Simulation summary

When ordered GaP0.5As0.5 (No. 115) (in the unit cell of In2PAs) is calculated with DFT (PBEsol) (remark: without LO-TO splitting), the highest Γ-point phonon frequency is 248 cm⁻¹.
We ran DFT (PBEsol) on Na5MnO5 (C2/c) (no spin) and found that its cell volume per atom is 12.8 A^3/atom.
When GeBr4 (No. 215) is calculated with r²SCAN+D3(BJ), the mass per unit volume is 3.647 g/cc, the mean nearest-neighbour distance is 2.281 Å, the unit-cell parameter a is 5.631 Å and the mean distance d_avg of the 4 nearest atoms from the Ge site is 2.281 Å.
When a sheet of Hf2PtS5Se is calculated with DFT (PBE), the calculated Eg (direct) is 1.196 eV.
We ran SevenNet-0 (machine-learned potential) on AuAlMn3O8 (Cm) (remark: doubtful: it relaxed to a cell whose proportions differ from the given one's by over 8%) and found that its bulk modulus is 90 GPa.
We ran PET-OMat-S (machine-learned potential) on Cd5Sn (R32) (+2% biaxial strain in the (0001) plane) and found that its strain-induced change in total energy is 2.421 meV atom⁻¹ and its average in-plane stress (σxx + σyy)/2 (tensile > 0) is 0.654 GPa.
We ran r2SCAN meta-GGA on Na2CoSnO4 (No. 12) (ε_biax = -1% in the (001) plane) (remark: doubtful) and found that its directionally averaged hole effective mass (harmonic mean) is 5.844 m₀.
When AgCuCl2 (No. 156) is calculated with PBE0, the calculated Eg (direct) is 2.754 eV.
When B20 CoSi (No. 198) is calculated with DFT (PBEsol) (remark: without LO-TO splitting), the highest Γ-point phonon frequency is 445 cm⁻¹. Measurements on it find a highest zone-centre phonon of 423.4 cm⁻¹ (B20 cubic, single crystal, 40 K, inelastic neutron scattering).
We ran mBJ on Ca3HfTiO7 (I4mm) and found that its directionally averaged hole effective mass (harmonic mean) is 1.633 m₀.
When CsBMo2O8 (No. 164) is calculated with r2SCAN meta-GGA (remark: doubtful), the directionally averaged hole effective mass (harmonic mean) is 2.200 m₀.
When Sn3C2 (No. 160) is calculated with DFT-LDA, the cell volume per atom is 19.1 A^3/atom.
We ran DFT (PBE) on Cr2WMoN4 (No. 8) (+2.4% equibiaxial strain in (100), other strain components zero) and found that its mean nearest-neighbour distance is 2.104 Å, its shortest W–neighbor distance in the first coordination shell is 2.113 Å and its longest W bond length in the first coordination shell is 2.176 Å.
We ran Stillinger-Weber (force field) on ordered Hg0.8Zn0.2Se (No. 119) and found that its wavenumber of the lowest-lying optical phonon at the Brillouin zone centre (negative if imaginary) is 34.48 cm⁻¹.
When MgSiAs2 (No. 33) is calculated with HSE06@PBE, the calculated Eg (direct) is 2.212 eV. In the lab, MgSiAs2 (I-42d) shows a band gap of 1.83 eV.
We ran DFT (PBE) on ordered GeS0.5Te0.5 (No. 6) (ε_biax = -1% in the (001) plane) and found that its calculated energy gap is 0.00 eV.
When GaVO4 (No. 65) is calculated with vdW-DF-C09, the directionally averaged hole effective mass (harmonic mean) is 1.767 m₀.
When ZrCrSb2 (No. 164) is calculated with PW91 (remark: not the ground state), the enthalpy of formation is -0.32 eV per atom.
When BiNbO4 (No. 65) is calculated with vdW-DF-cx, the calculated Eg (direct) is 1.458 eV. Experiment gives BiNbO4 (P-1) an optical gap of 3.36 eV (at an unstated temperature, by diffuse reflectance, on a polycrystal).
When hexagonal GaN (ε_biax = -1% in the (0001) plane) is calculated with r2SCAN meta-GGA, the wavenumber of the lowest-lying optical phonon at the Brillouin zone centre (negative if imaginary) is 141.3 cm⁻¹.
We ran DFT (PBE) on Ga3Ge (No. 221) (remark: doubtful) and found that its D(E) averaged from about 0.2 eV below to about 0.2 eV above EF is 0.351 states/eV per atom and its avg. Fermi velocity vF is 11.60 10⁵ m/s.
When Hf2TiVN4 (No. 99) (at 4 GPa) is calculated with DFT (PBEsol), the D(E) averaged from about 0.2 eV below to about 0.2 eV above EF is 0.484 states/eV per atom.
We ran DFT (PBE) on TiCr2Ge6 (C222) (-3% biaxial strain in the (001) plane) and found that its calculated energy gap is 0.00 eV.
When HfGe (No. 216) (in the unit cell of PbGe) is calculated with DFT (PBE), the mean nearest-neighbour distance is 2.793 Å and the mean distance d_avg of the 4 nearest atoms from the Hf site is 2.793 Å.
When NiAs-type MoN (P63/mmc) (+1.2% uniaxial strain along [0001]) is calculated with DFT-LDA, the D(E) averaged from about 0.2 eV below to about 0.2 eV above EF is 0.466 states/eV per atom, the avg. Fermi velocity vF is 7.017 10⁵ m/s, the strain-induced change in total energy is 2.950 meV atom⁻¹ and the uniaxial stress σ (positive in tension) is 7.952 GPa.
When HfMo2C2Si (P3m1) (on the lattice of HfTa2C2Si) is calculated with DFT (PBE), the D(E) averaged from about 0.2 eV below to about 0.2 eV above EF is 0.830 states/eV per atom.
When In2GaAlO4 (No. 162) is calculated with DFT (PBEsol), the cell volume per atom is 12.2 A^3/atom.
When Pd8In3Bi (No. 187) is calculated with DFT (PBE), the D(E) averaged from about 0.4 eV below to about 0.4 eV above EF is 0.457 states/eV per atom.
We ran DFT (PBEsol) on VNbO4 (No. 14) and found that its magnetic moment is 0.33 Bohr magnetons per atom.
We ran EAM (force field) on Co3Pd (No. 187) and found that its wavenumber of the lowest-lying optical phonon at the Brillouin zone centre (negative if imaginary) is 77.46 cm⁻¹.
When β-NiZn (Pm-3m) is calculated with DFT (PBEsol), the D(E) averaged from about 0.2 eV below to about 0.2 eV above EF is 0.582 states/eV per atom, the avg. Fermi velocity vF is 4.773 10⁵ m/s, the elastic tensor component C11 is 163.5 GPa, the elastic tensor component C12 is 175.2 GPa and the elastic tensor component C44 is 122.7 GPa.
We ran DFT-LDA on InSbSe2 (No. 140) and found that its cell volume per atom is 24.9 A^3/atom.